According to BLYP, SrCrF6 (space group R-3m) (remark: doubtful: it includes the strain energy of another functional's geometry) has a formation energy from the elements of -3.21 eV/atom.
According to r²SCAN, Nb2CoCu (space group I4/mmm) (-1.5% uniaxial strain along [110]) has a near-Fermi-level density of states (DOS, window half-width ≈ 0.2 eV) of 0.826 states/eV per atom, a strain-induced change in total energy of 2.818 meV atom⁻¹ and a uniaxial stress σ (positive in tension) of -4.260 GPa.
At the HSE06 level, high-pressure clinoenstatite (MgSiO3) shows a theoretical E_gap of 6.57 eV. In experiments on MgSiO3 (enstatite, Pbca), the band gap is 8.8 eV (300 K, normal-incidence specular reflectance).
According to PBEsol, CsKMoBr6 (space group F-43m) has a total magnetic moment per atom of 0.22 μB/atom.
At the PET-OMat-S (machine-learned potential) level, MnCoIn (space group I4mm) shows a V/N of 15.0 Å³ per atom.
According to r²SCAN, SbGaO3 (space group Pnma) (at the lattice parameters of SbInO3) has a ⟨dNN⟩ of 1.936 Å and an avg. NN distance at the Ga site (6 neighbors) of 2.199 Å.
According to PBEsol, Zn4Sn3SiAs8 (space group C2) has a V/N of 24.1 Å³ per atom.
According to HSE06, SrTa2O6 (space group P4/mmm) has an energy at which optical absorption first reaches 10 per micrometre of 4.870 eV, a reflectance (589 nm) of 12.10 %, a refractive index at 589 nm of 2.067, an extinction coefficient k at 589 nm of 0.000, a refractive index at 193 nm of 2.385 and an extinction coefficient k at 193 nm of 1.031.
At the HSE06 level, Y3As2Bi (space group P-3m1) (P3m1-type order, 33% pairs of dissimilar atoms) shows a theoretical E_gap of 0.00 eV.
According to HSE06, YSi2 (space group Fm-3m) has a V/N of 23.6 Å³ per atom. Measurements on YSi2 (P6/mmm) find a volume of 17.53 Å³/atom (diffraction).
According to PET-OMat-S (machine-learned potential), Ti2Ag3 (space group I4/mmm) has a C11 of 102.5 GPa, a C12 of 117.9 GPa, a C13 of 94.72 GPa, a C33 of 141.1 GPa and a C44 of 58.93 GPa.
According to r²SCAN, In2AlPAs2 (space group Pm) has a mass density of 4.730 g/cc, a ⟨dNN⟩ of 2.502 Å, a unit-cell parameter a of 7.212 Å, a lattice constant b of 4.164 Å, a cell length c of 10.23 Å and a cell angle beta (conventional cell) of 90.02 degrees.
At the MS1 level, Ag2SiS3 (space group P21/c) shows a theoretical E_gap of 1.80 eV.
At the r²SCAN level, La3Zn4Si2 (space group P-62m) (at the lattice parameters of Sc3Zn4Si2) shows a near-Fermi-level density of states (DOS, window half-width ≈ 0.2 eV) of 0.420 states/eV per atom, a G_Hill of 58.84 GPa, an E_Hill of 159.0 GPa, a C11 of 204.9 GPa, a C12 of 135.3 GPa and a C13 of 173.4 GPa.
At the r²SCAN level, CaTiPb2O6 (space group P4mm) (+0.75% (001) biaxial strain) shows a (001) out-of-plane strain of -1.976 %.
According to r²SCAN, corundum-type In2O3 (space group R-3c) (+6.75% shear deformation between [1-100] and [11-20]) (remark: doubtful) has a hole eff. mass (directional harmonic avg.) of 1.402 mₑ.